Computed values

With r²SCAN, we obtain for CsCl-type CsAu (Pm-3m) a lattice constant a of 4.280 Å, a density of 6.988 g/cm³, a mean distance to the nearest neighbour of 3.706 Å and a mean distance from Cs to its 8 nearest neighbours of 3.706 Å. When it is measured, a = 4.262 Å (diffraction) and the density is 7.065 g/cm³ (CsCl type).
With r²SCAN, we obtain for P substituting for S (site 2 of 3) in Pb7S3Se4 (Cm) (1 of 9 replaced) a lattice constant a of 7.418 Å, a lattice constant b of 4.284 Å, a lattice constant c of 24.86 Å, a mean distance from the doped site to its 6 nearest neighbours of 2.915 Å and a change in volume per atom of -0.558 %.
With PBEsol, we obtain for Gd substituting for La in BaLaAlS4 (P21/m) (1 in 4) a lattice constant a of 6.569 Å, a lattice constant b of 6.579 Å, a lattice constant c of 8.430 Å, a mean distance from the doped site to its 6 nearest neighbours of 2.814 Å and a change in volume per atom of -0.738 %.
With r²SCAN, we obtain for Au substituting for Ni (next to 4 Co, 4 Fe and 4 Ni) in MnFeCo2Ni4 (P4mm) (1 in 16) a lattice constant a of 3.526 Å, a lattice constant c of 7.290 Å, a mean distance from the doped site to its 12 nearest neighbours of 2.578 Å and a change in volume per atom of 2.159 %.
With r²SCAN, we obtain for Ga substituting for Cd in K2CdAsH (P21/m) (1 of 8 replaced) a lattice constant a of 7.299 Å, a lattice constant b of 4.571 Å, a lattice constant c of 8.028 Å, a mean distance from the doped site to its nearest neighbour of 1.741 Å and a change in volume per atom of 0.317 %.
With PBEsol, we obtain for RbErO2 (R-3m) a lattice constant a of 3.442 Å and a lattice constant c of 19.23 Å. As measured, it has a = 3.45, c = 19.4 Å (diffraction).
With r²SCAN, we obtain for La2Rh2Pd4B (P4/mmm) a lattice constant a of 4.273 Å and a lattice constant c of 8.344 Å.
Calculations on Rb substituting for K (7-fold site) in K2HSBr (P21/m) (1 of 12 replaced) with PBEsol yield a lattice constant a of 6.559 Å, a lattice constant b of 4.815 Å, a lattice constant c of 8.875 Å, a mean distance from the doped site to its 7 nearest neighbours of 3.293 Å and a change in volume per atom of 1.158 %.
With r²SCAN, we obtain for As substituting for Ge in SrRu2Ge2 (I4/mmm) (1 of 10 replaced) a lattice constant a of 4.308 Å, a lattice constant c of 10.39 Å, a mean distance from the doped site to its 4 nearest neighbours of 2.410 Å and a change in volume per atom of -0.029 %.
Calculations on rock-salt HfB (Fm-3m) with r²SCAN yield a lattice constant a of 4.822 Å, a density of 11.21 g/cm³, a mean distance to the nearest neighbour of 2.411 Å and a mean distance from B to its 6 nearest neighbours of 2.411 Å. In the lab, HfB (Fm-3m) shows a = 4.62 Å (NaCl type (B1), phase has wide homogeneity range, X-ray diffraction) and a density of 12.8 g/cm³ (cubic, theoretical density).
Calculations on Co3Pd (P-6m2) with PBEsol yield a lattice constant a of 2.569 Å, a lattice constant c of 8.146 Å, a density of 10.10 g/cm³, a mean distance to the nearest neighbour of 2.456 Å and a mean distance from Pd to its 12 nearest neighbours of 2.595 Å.
With r²SCAN, we obtain for Fe substituting for vanadium in MAX-phase V2GaC (1 of 16 replaced) a lattice constant a of 2.920 Å, a lattice constant c of 12.74 Å, a mean distance from the doped site to its 3 nearest neighbours of 2.024 Å and a change in volume per atom of -0.184 %.
With HSE06, we obtain for strontium lanthanum gallate (I4mm) a lattice constant a of 3.845 Å, a lattice constant c of 12.53 Å, a density of 6.457 g/cm³, a mean distance to the nearest neighbour of 2.109 Å and a shortest distance between two atoms of 1.929 Å. As measured, SrLaGaO4 (K2NiF4 type, I4/mmm) has a density of 6.388 g/cm³.
With r²SCAN, we obtain for Pb substituting for Ag in Mg13Ag2 (P-1) (1 of 6 replaced) a lattice constant a of 5.832 Å, a lattice constant b of 7.742 Å, a lattice constant c of 7.938 Å, a mean distance from the doped site to its 9 nearest neighbours of 3.102 Å and a change in volume per atom of 1.462 %.
With r²SCAN, we obtain for Cd substituting for Hg (site 2 of 2) in Hg2SiTe4 (I-4) (1 of 10 replaced) a lattice constant a of 6.141 Å, a lattice constant c of 12.27 Å, a mean distance from the doped site to its 4 nearest neighbours of 2.844 Å and a change in volume per atom of 0.071 %.
Calculations on TiNbW2N4 (Amm2) with r²SCAN yield a lattice constant a of 2.882 Å, a lattice constant b of 5.643 Å and a lattice constant c of 9.989 Å.